First-principles data

Compound & Symmetry & Case & Functional & Remark & Result & observed \\
\hline
HfZrTi2Se8 & C2/m & sheet, 1 layer & r²SCAN+rVV10 & - & ionization potential 5.61 eV & - \\
Ag5Cu2 & I4/mmm, #139 & - & DFT (PBEsol) & - & atomic volume 15.1 Å³/atom & - \\
La2MoO6 & I4_1/acd, #142 & iron substituting for molybdenum, substituted fraction x = 1/4 & DFT (PBEsol) & - & net magnetic moment of the simulation cell (spin only) 2 Bohr magnetons; maximum local spin moment 1.261 Bohr magnetons & - \\
orthorhombic zinc silicon nitride & - & palladium substituting for silicon, substituted fraction x = 1/8 & PBEsol+DMFT & - & maximum long-time d-shell magnetic moment in the paramagnetic phase 0.629 Bohr magnetons; largest instantaneous d-shell moment m_inst 1.206 Bohr magnetons & - \\
K2B2S7 & P-1 & - & DFT (PBEsol) & - & computed largest energy gap near the Fermi level 2.483 eV; computed E_gap (HOMO-LUMO) 2.483 eV & - \\
SrLa4Se5(110) & I4/mmm, #139 & d_slab = 6.0 Å & DFT (PBEsol) & - & workfunction 2.61 eV & - \\
Cs2PbSn2Te4(010) & C2/m, #12 & d_slab = 8.8 Å & PET-MAD-S 1.6 (machine-learned potential) & - & E_surf 0.24 J/m2 & - \\
Rb4IrO4 & I4/m, #87 & neutral oxygen self-interstitial, 36-site supercell & DFT-LDA & not the ground state; doubtful & computed largest energy gap near the Fermi level 0.364 eV & - \\
Ge2S3Se & Cm, #8 & - & M05 & - & computed largest energy gap near the Fermi level 3.589 eV; computed E_gap (HOMO-LUMO) 3.589 eV & - \\
Ti3InS6 & P-3m1, #164 & neutral sulfur-site vacancy (site 2 of 3), 30-site supercell & PBEsol+DMFT & doubtful: differences from other cells or methods may come from unequal k-meshes, smearings or other settings & maximum long-time d-shell magnetic moment in the paramagnetic phase 0.297 Bohr magnetons; largest instantaneous d-shell moment m_inst 1.521 Bohr magnetons & - \\
Be2Pr2GeO7 & P-421m & (100) surface, 3.8 Å film & DFT (PBEsol) & not the ground state & net magnetization 0.33 μB/atom & - \\
CaTi2WO8(100) & C2/m, #12 & d_slab = 3.5 Å & r2SCAN meta-GGA & - & CBM depth below vacuum 4.51 eV & - \\
Zn3Se2Te & P3m1, #156 & neutral copper interstitial, 24-site supercell & TM & doubtful & net magnetic moment of the simulation cell (spin only) 0.008 Bohr magnetons; maximum local spin moment 0.001 Bohr magnetons & - \\
Pb3CdS2Se2(11-20) & R-3m, #166 & d_slab = 6.2 Å & HSE06 hybrid DFT & - & E_surf 0.39 J/m2 & - \\
Li2BaSrSb2 & P-3m1 & (11-20) surface, 7.2 Å film & HISS & doubtful: it includes the strain energy of another functional's geometry & E_surf 0.68 J/m2 & - \\
Pt2CuAl & P4/mmm & Li substituting for Pt, 1 in 16 & r2SCAN meta-GGA & - & N(E) within ~0.4 eV of E_F 0.207 states/eV per atom & - \\
Fe2Mn & P-3m1, #164 & - & PBEsol+SOC & - & N(E) within ~0.4 eV of E_F 1.263 states/eV per atom; maximum local spin moment 1.975 Bohr magnetons; max. abs. orbital moment on a single atom 0.044 Bohr magnetons & - \\
MgSc2Co & P4/mmm, #123 & - & WC & - & net magnetization 0.13 μB/atom & - \\
Ti5Sb & Cmmm, #65 & - & r2SCAN meta-GGA & - & cell parameter a 4.038 Å; lattice parameter b 13.18 Å; cell parameter along the c axis 3.988 Å; density 5.651 g/cc; average distance from each atom to its closest neighbor 2.838 Å; shortest interatomic distance 2.838 Å & - \\
WMo3S2Te6 & Pmm2, #25 & neutral sulfur on the tellurium site (site 2 of 3), 24-atom supercell, referenced to the pure elements & r²SCAN+rVV10 & - & ΔE_f -0.87 eV & - \\
Fr3K2AgP2 & R-3m, #166 & - & DFT (PBEsol) & - & Debye temperature (elastic) 128.7 K & - \\
PtS2 (platinum(IV) sulfide) & Pbca, #61 & two-dimensional structure, 4L & rev-vdW-DF2 & - & computed band gap 1.16 eV & PtS2 (P-3m1): optical gap 1.6 eV (nanostructure, 1 layer) \\
Ge10Si5C & P1, #1 & neutral silicon-site vacancy (site 1 of 5), 32-site supercell & DFT (PBEsol) & doubtful: it relaxed to a cell whose proportions differ from the given one's by over 8% & N(E) within ~0.4 eV of E_F 0.144 states/eV per atom & - \\
ZnAl2SeTe3 & P1, #1 & - & HSE06 hybrid DFT & - & cell parameter a 5.945 Å; lattice parameter b 5.959 Å; cell parameter along the c axis 7.136 Å & - \\